Simulation summary

Measurements on ErMn6Sn6 (P6/mmm) find an ordered moment of 8 μB (for Er, at 5 K, by neutron diffraction, on a single crystal) and a saturation moment per atom of 0.3 μB (4.2 K, high-field free-powder magnetisation). According to r2SCAN meta-GGA, ErMn6Sn6 (space group P6/mmm) (remark: 4f moments left out) has a site magnetic moment (max.) of 3.63 μB, a saturation magnetization of 0.00 T, an absolute DOS spin polarization at EF of 0.00 % and a FM stabilisation energy against the most favourable competing order of -4 meV per magnetic atom.
At the r2SCAN meta-GGA level, AuSi29N40 (space group Pm) shows a site magnetic moment (max.) of 0.69 μB and a saturation magnetization of 0.05 T.
At the r2SCAN+U level, MoSi2O6 (space group C2/c) shows a site magnetic moment (max.) of 1.09 μB, a saturation magnetization of 0.21 T and a FM stabilisation energy against the most favourable competing order of 1 meV per magnetic atom.
When Fe0.8Ni0.2 (alloy) is measured, the saturation moment per atom is 2.22 μB. According to r2SCAN+rVV10, Fe4Ni (space group Fmmm) has a site magnetic moment (max.) of 2.83 μB, a saturation magnetization of 2.33 T, an absolute DOS spin polarization at EF of 66 % and a FM stabilisation energy against the most favourable competing order of 36 meV per magnetic atom.
According to r2SCAN+rVV10, ordered Ta0.25Nb0.75Te2 (space group P-6m2) (remark: the magnetic order is undecided) has a site magnetic moment (max.) of 0.60 μB, a saturation magnetization of 0.06 T, an absolute DOS spin polarization at EF of 18 % and a FM stabilisation energy against the most favourable competing order of 0.0 meV per magnetic atom.
According to r2SCAN meta-GGA, YMoO3 (space group Pnma) has a site magnetic moment (max.) of 1.50 μB, a saturation magnetization of 0.00 T and a FM stabilisation energy against the most favourable competing order of -156 meV per magnetic atom.
According to r2SCAN meta-GGA, Zr2CoNi6 (space group C2/m) (remark: the magnetic order is undecided) has a site magnetic moment (max.) of 1.48 μB, a saturation magnetization of 0.23 T, an absolute DOS spin polarization at EF of 28 % and a FM stabilisation energy against the most favourable competing order of 1 meV per magnetic atom.
At the r2SCAN meta-GGA level, Gd7FeSc8O16 (space group R-3m) (remark: the magnetic order is undecided) shows a site magnetic moment (max.) of 6.87 μB, a saturation magnetization of 0.00 T, an absolute DOS spin polarization at EF of 0.00 % and a FM stabilisation energy against the most favourable competing order of -9 meV per magnetic atom.
According to r2SCAN+U, Sr4Mn3O10 (space group Cmce) has a site magnetic moment (max.) of 2.53 μB, a saturation magnetization of 0.00 T and a FM stabilisation energy against the most favourable competing order of -23 meV per magnetic atom.
At the r2SCAN meta-GGA level, ordered GdGa0.875Al0.125O3 (space group P-1) (remark: the magnetic order is undecided) shows a site magnetic moment (max.) of 6.86 μB, a saturation magnetization of 0.00 T and a FM stabilisation energy against the most favourable competing order of -2 meV per magnetic atom.
At the r2SCAN meta-GGA level, Fe3Ni8 (space group Cmmm) shows a site magnetic moment (max.) of 3.19 μB, a saturation magnetization of 1.46 T, an absolute DOS spin polarization at EF of 61 % and a FM stabilisation energy against the most favourable competing order of 21 meV per magnetic atom.
According to r2SCAN+rVV10, γ-TiAl (remark: the magnetic order is undecided) has a site magnetic moment (max.) of 0.31 μB, a saturation magnetization of 0.00 T, an absolute DOS spin polarization at EF of 0.00 % and a FM stabilisation energy against the most favourable competing order of -0.7 meV per magnetic atom.
According to r2SCAN meta-GGA, FeCo2 (space group P4/mmm) has a site magnetic moment (max.) of 3.02 μB, a saturation magnetization of 2.29 T, an absolute DOS spin polarization at EF of 63 % and a FM stabilisation energy against the most favourable competing order of 278 meV per magnetic atom.
At the r2SCAN meta-GGA level, Y6Bi17FeO36 (space group P1) (remark: the magnetic order is undecided) shows a site magnetic moment (max.) of 3.62 μB, a saturation magnetization of 0.06 T and a FM stabilisation energy against the most favourable competing order of 0.0 meV per magnetic atom.
According to r2SCAN+U, MgCrVO4 (space group Imma) has a site magnetic moment (max.) of 2.44 μB, a saturation magnetization of 0.16 T and a FM stabilisation energy against the most favourable competing order of -33 meV per magnetic atom.
According to r2SCAN meta-GGA, La2Ni3Ge (space group P-6m2) (remark: the magnetic order is undecided) has a site magnetic moment (max.) of 0.35 μB, a saturation magnetization of 0.05 T, an absolute DOS spin polarization at EF of 6 % and a FM stabilisation energy against the most favourable competing order of 0.0 meV per magnetic atom.
At the r2SCAN meta-GGA level, AgSi15C16 (space group Cm) shows a site magnetic moment (max.) of 0.31 μB, a saturation magnetization of 0.00 T and a FM stabilisation energy against the most favourable competing order of -16 meV per magnetic atom.
At the r2SCAN meta-GGA level, Li3NiSb4O12 (space group P1) (remark: the magnetic order is undecided) shows a site magnetic moment (max.) of 1.62 μB, a saturation magnetization of 0.00 T, an absolute DOS spin polarization at EF of 0.00 % and a FM stabilisation energy against the most favourable competing order of 0.0 meV per magnetic atom.
At the r2SCAN+U level, Li2Ni4Si4O13 (space group P-1) shows a site magnetic moment (max.) of 1.72 μB, a saturation magnetization of 0.00 T and a FM stabilisation energy against the most favourable competing order of -5 meV per magnetic atom.
At the r2SCAN meta-GGA level, MnCoGa (space group P3m1) (remark: the magnetic order is undecided) shows a site magnetic moment (max.) of 3.29 μB, a saturation magnetization of 0.33 T, an absolute DOS spin polarization at EF of 62 % and a FM stabilisation energy against the most favourable competing order of -17 meV per magnetic atom.
According to r2SCAN meta-GGA, ordered FeGa0.2Al0.8 (space group P4/mmm) has a site magnetic moment (max.) of 2.53 μB, a saturation magnetization of 0.00 T, an absolute DOS spin polarization at EF of 0.00 % and a FM stabilisation energy against the most favourable competing order of -119 meV per magnetic atom.
According to r2SCAN+U, MnVO4 (space group Imma) has a site magnetic moment (max.) of 3.28 μB, a saturation magnetization of 0.00 T and a FM stabilisation energy against the most favourable competing order of -36 meV per magnetic atom.
At the r2SCAN meta-GGA level, Eu2ZnSn3 (space group P6_3/mmc) (remark: the magnetic order is undecided) shows a site magnetic moment (max.) of 6.90 μB, a saturation magnetization of 0.00 T, an absolute DOS spin polarization at EF of 0.00 % and a FM stabilisation energy against the most favourable competing order of -2 meV per magnetic atom.
According to r2SCAN meta-GGA, Co3Ir (space group Pm-3m) has a site magnetic moment (max.) of 2.14 μB, a saturation magnetization of 1.69 T, an absolute DOS spin polarization at EF of 55 % and a FM stabilisation energy against the most favourable competing order of 148 meV per magnetic atom.
When Cr2O3 (R-3c) is measured, the ordered moment is 2.76 μB (for Cr, extrapolated to 0 K). At the r2SCAN meta-GGA level, α-Cr2O3 shows a site magnetic moment (max.) of 2.35 μB, a saturation magnetization of 0.00 T and a FM stabilisation energy against the most favourable competing order of -72 meV per magnetic atom.
According to r2SCAN+rVV10, USe2Cl2 (space group C2/m) has a site magnetic moment (max.) of 1.98 μB, a saturation magnetization of 0.00 T and a FM stabilisation energy against the most favourable competing order of -4 meV per magnetic atom.
At the r2SCAN meta-GGA level, Ti5Ta2Nb5 (space group C2/m) (remark: the magnetic order is undecided) shows a site magnetic moment (max.) of 0.52 μB, a saturation magnetization of 0.00 T, an absolute DOS spin polarization at EF of 0.00 % and a FM stabilisation energy against the most favourable competing order of -1 meV per magnetic atom.
According to r2SCAN+U, ordered Mg0.0625Zn0.9375VO3 (space group P1) (remark: the magnetic order is undecided) has a site magnetic moment (max.) of 0.80 μB, a saturation magnetization of 0.22 T and a FM stabilisation energy against the most favourable competing order of 0.0 meV per magnetic atom.
According to r2SCAN meta-GGA, Sc2Zr3N4 (space group P-3m1) (remark: the magnetic order is undecided) has a site magnetic moment (max.) of 0.06 μB, a saturation magnetization of 0.04 T and an absolute DOS spin polarization at EF of 30 %.
At the r2SCAN meta-GGA level, Dy2Co2I (space group P6_3/mmc) (remark: 4f moments left out; the magnetic order is undecided) shows a site magnetic moment (max.) of 1.65 μB, a saturation magnetization of 0.28 T, an absolute DOS spin polarization at EF of 19 % and a FM stabilisation energy against the most favourable competing order of 3 meV per magnetic atom.
According to r2SCAN+U, Sr16MnV7O32 (space group Pmmm) (remark: the magnetic order is undecided) has a site magnetic moment (max.) of 3.30 μB, a saturation magnetization of 0.00 T and a FM stabilisation energy against the most favourable competing order of -1 meV per magnetic atom.
At the r2SCAN meta-GGA level, Mg3Zr5C (space group P6_3/mcm) (remark: the magnetic order is undecided) shows a site magnetic moment (max.) of 0.06 μB, a saturation magnetization of 0.04 T, an absolute DOS spin polarization at EF of 15 % and a FM stabilisation energy against the most favourable competing order of 0.6 meV per magnetic atom.